We ran DFT (r2SCAN) on Fe3Al (Fm-3m) and found that its formation energy from the elements is -0.14 eV per atom. Experiment gives it a formation enthalpy of -0.202 eV/atom (assessed experimental data). We ran the study of doping limits (r2SCAN, against HSE06's band edges) on double perovskite barium indium niobate and found that its n-type Fermi-level pinning position below the conduction band edge is 1.208 eV and its E_pin(p-type) − E_VBM is 1.09 eV. We ran DFT (r2SCAN) on LaRuGe₃ (I4mm) and found that its volume is 19.9 Å3/atom. When the YPdAg (130) surface (Cmcm) is calculated with DFT (r2SCAN), the r²SCAN adsorption energy of H is -0.494 eV, the r2SCAN-calculated adsorption energy E_ads for CO is -1.27 eV and the ΔE(H*) − ΔE(CO*) computed with r2SCAN is 0.78 eV. We ran DFT (r2SCAN) on InMo₄O₆ (P4/mbm) and found that its formation energy from the elements is -1.74 eV per atom. When the Mg₆AgIn₃ (102̄) surface (P2₁/m) is calculated with DFT (r2SCAN), the E_surf is 0.71 J m⁻². We ran PBE0 on TlBa₇(O₂)₈ (Fmm2) and found that its formation energy from the elements is -1.68 eV per atom. We ran DFT (r2SCAN) on Fe₃Co₄Ge (P4/mmm) and found that its crystallographic density Dx is 8.56 g/cm^3, its decomposition energy (negative if stable) is 6 meV per atom, its atomization energy per atom is 4.80 eV per atom and its density of states at the Fermi level is 0.24 per eV per atom. When MgHgTeSe (R3m) is calculated with the study of doping limits (r2SCAN+rVV10, against HSE06's band edges), the n-type Fermi-level pinning position below the conduction band edge is 0.077 eV and the E_pin(p-type) − E_VBM is -0.46 eV. We ran DFT (r2SCAN) on UIrSn (P6̄2m) and found that its volume is 21.5 Å3/atom. When the PdZnIn (101) surface (Pnma) is calculated with RPBE (remark: relaxed again to a volume 10% larger than its try's), the Ead of O using RPBE is 0.89 eV. We ran DFT (r2SCAN) on ScRh₄In₃ (Im3̄m) and found that its bulk modulus B0 is 168 GPa. When RbNa₂Ag₃P₂ (R3̄m) is calculated with r2SCAN+rVV10, the volume is 23.2 Å3/atom. We ran r2SCAN+rVV10 on LiSbBr4 (P2/m) and found that its magnetic moment is 0.00 μB per atom. We ran DFT (r2SCAN) on CdHf(BO₃)₂ (R3̄) and found that its shear modulus is 62 GPa and its Young's modulus (Y) is 164 GPa. When ZrSi₂O₆ (C2/c) is calculated with hybrid DFT (HSE06), the calculated Eg^dir is 6.91 eV.